DFT results

Within HSE06+D3, β-InSe in P6_3/mmc is found to have a calculated lowest direct bandgap of 1.21 eV, a density of 5.69 g/cm³ and an energy relative to the most stable decomposition products of 9 meV/atom. When InSe (P63/mmc) is measured, the band gap is 1.34 eV (as the energy of the lowest free exciton, at 17 K, by optical absorption, on a single crystal) and the density is 5.55 g/cm³ (hexagonal).

Within r2SCAN+rVV10, the (112) Mg2Zr5O12 surface in P-1 is found to have a surface energy σ of 1.14 J/m2.

Within DFT-r2SCAN, ScTaGe in P4/nmm is found to have a shear modulus G of 54 GPa and an elastic modulus of 142 GPa.

Pb3Sn in P-4m2 was studied in r2SCAN, with independent particles, where its thin-film extinction coefficient (k) at λ = 193 nm equals 1.65, its n_film(193 nm) equals 0.66 and its absorber thickness for OD = 3 at λ = 193 nm equals 71 nm.